Simulation summary

DFT (PBEsol) gives the (110) surface of TaWMo2 in Fm-3m (6.7 Å film) a specific surface energy of 3.3 J m-2. PBE+D3 predicts that InAlNa<sub>2</sub>Si<sub>4</sub>O<sub>12</sub> in C2 (remark: doubtful: it includes the strain energy of another functional's geometry) has an enthalpy of formation of -2.7 eV atom⁻¹. DFT-LDA gives rock salt sodium fluoride (0 0 1) (4.5 Å thick) a specific surface energy of 0.4 J m-2. MACE-MPA-0 (machine-learned potential) gives AlInB<sub>4</sub>N<sub>6</sub> in Cm a cell volume per atom of 8 Å3/atom. r2SCAN+D3(BJ)-ATM gives Ti<sub>2</sub>CN (11-20) in R-3m (7.5 Å thick) an electronic density of states near the Fermi level (within about 0.2 eV) of 0.316 states/eV per atom. DFT (PBE) predicts that monoclinic lithium zirconate (0 1 0) (9.1 Å thick) has an electron affinity of 2.4 eV. DFT (PBEsol) gives the (11-20) surface of Ta2W2CN3 in P3m1 (4.4 Å film) a vacuum work function of 4.3 eV. DFT (PBEsol) predicts that WZrC<sub>2</sub> (11-20) in P-6m2 (7.6 Å thick) has a vacuum work function of 3.4 eV. DFT (PBEsol) predicts that BaSrHf2O6 in P4/mmm has a cell volume per atom of 14 Å3/atom. DFT (PBE) predicts that wolframite-type magnesium tungstate (0 1 0) in P2/c (11.5 Å thick) has an IP of 7.0 eV. HSE06@PBE gives the (11-20) surface of Li2NbBiO6 in R-3 (5.2 Å film) an IP of 8.0 eV. DFT (PBE) gives AgCo (11-20) in R-3m (8.1 Å thick) a vacuum work function of 4.1 eV. DFT-LDA gives titanium dioxide-B (1 0 0) (17.3 Å thick) a specific surface energy of 1.0 J m-2. Experimentally, TiO2 (rutile, P42/mnm) has a mean surface energy of 2.2 J/m² (anhydrous surface). r2SCAN meta-GGA gives SnGe<sub>2</sub>SiO<sub>8</sub> in Pmmm an isotropic shear modulus μ (Hill approximation) of 141.8 GPa, a polycrystalline Young's modulus (Hill) of 360.4 GPa, a ν<sub>H</sub> of 0.270, a longitudinal sound velocity v<sub>l</sub> (polycrystalline) of 8.671 km s⁻¹, a v<sub>t</sub> (polycrystal) of 4.864 km s⁻¹ and a θ<sub>D</sub> from elastic constants of 755.8 K. r2SCAN meta-GGA predicts that MgSr<sub>7</sub> in P-6m2 has an enthalpy of formation of 0.1 eV atom⁻¹. PW91 gives the (11-20) surface plane of silver indium telluride (AgInTe<sub>2</sub>) in R3m (6.9 Å thick) (remark: doubtful: it includes the strain energy of another functional's geometry) a specific surface energy of 0.2 J m-2. DFT (PBEsol) predicts that gallium incorporated on the tin sublattice (Ga<sub>Sn</sub>) in a sheet of SnZrSe<sub>4</sub> (1 out of 6) has a substitution energy of 0.2 eV. DFT (PBEsol) predicts that GaInSc<sub>2</sub>O<sub>6</sub> in R3 (remark: doubtful) has a hole effective mass m<sub>h</sub>* harmonically averaged over directions of 1.767 m0. DFT-LDA gives the (0 1 0) surface plane of sinoite (disilicon dinitride oxide) (5.5 Å thick) an electron affinity of 4.0 eV. SCAN gives the (0 0 1) surface plane of magnesium oxide (MgO) (10.6 Å thick) a specific surface energy of 1.1 J m-2. As measured, it has a surface energy of 1.2 J/m² (rock-salt, (001) face). PBE+D3(BJ) gives titanium tetrabromide (TiBr<sub>4</sub>) in P2/c a cell volume per atom of 29 Å3/atom. Measurements on TiBr4 (Pa-3) find a volume of 35.67 Å³/atom (diffraction). optB88-vdW gives Cd4TeSe3 in P-43m an incompressibility of 44 GPa. DFT (PBEsol) predicts that K substituting for Ba in BaSrPt2As2 in P-3m1 (1 in 4) has a length of lattice vector a of 4.245 Å, a cell parameter along the c axis of 9.337 Å, a doped-site bond distance d<sub>avg</sub>, averaged over the 12 nearest neighbours of 3.472 Å and a ΔV<sub>atom</sub>/V<sub>atom</sub> of -0.091 %. optB86b-vdW predicts that a sheet of Sb2Se2Te has an electron affinity of 4.9 eV.